Crystal  Symmetry  System  measured  Theory  Result
ordered Ge₀.₂₅Sn₀.₇₅O₂  Pmmm  -  -  DFT (PBE)  density 6.456 g/cm³; mean distance to the nearest neighbour 2.023 Å; lattice constant a 3.169 Å; lattice constant b 6.689 Å; lattice constant c 6.756 Å; mean distance from Sn to its 6 nearest neighbours 2.075 Å
ordered Hf₀.₇₅Ti₀.₂₅Se₂  C2/m  sheet, 1 layer  -  PET-MAD-S 1.6+D3(BJ) (machine-learned potential)  energy of formation -1.39 eV per atom
ordered TlGaTe₀.₅Se₁.₅  Fmm2  -  -  SevenNet-l3i5 (machine-learned potential)  volume 29.1 Å³ per atom
MoPBr  P6₃mc  sheet, 2 layers  -  PBE+D3(BJ)  cleavage energy 1.10 J/m²
α-germanium(II) selenide  Pnma  sheet, 3 layers  GeSe (orthorhombic (GeS-type, Pnma)): ionisation energy 5.47 eV (photoemission)  HSE06@PBE  ionization potential 4.77 eV
Mo4S4SeTe3  P3m1  Cl substituting for S (site 3 of 4), 25% Cl  -  LDA (VWN)  density of states within about 0.4 eV of the Fermi level 0.297 states/eV per atom
ScGaO₃(112̄0)  R3c  7.8 Å film  -  DFT (PBE)  mean distance to the nearest neighbour 1.936 Å; distance between the film's outermost nuclei 7.087 Å; shortest distance between two atoms 1.814 Å
M-type lutetium orthotantalate(010)  -  16.3 Å film  -  DFT (PBE)  surface energy 1.32 J/m²
zinc-blende SiGe  F-43m  -  Si0.5Ge0.5 (alloy, amorphous): optical gap 1.43 eV (film, hydrogenated a-Si,Ge:H, about 50 at.% Ge, magnetron sputtered, Tauc plot)  MS2  calculated band gap 0.96 eV
MnCrFe₈B₄Si₂  I4/m  -  -  PET-OMat-S (machine-learned potential)  volume 9.8 Å³ per atom
carbon  R3̄m  arsenic substitutional (As_C), under +0.5% of biaxial strain in the (111) plane, 1 in 32  undoped C (diamond II, Fd-3m): band gap 5.47 eV  mBJ  calculated widest gap near the Fermi level 4.368 eV; calculated gap between filled and empty levels 0.000 eV
ordered In₀.₅GaAl₀.₅O₃  Cm  -  -  DFT (PBE)  energy of formation -2.04 eV per atom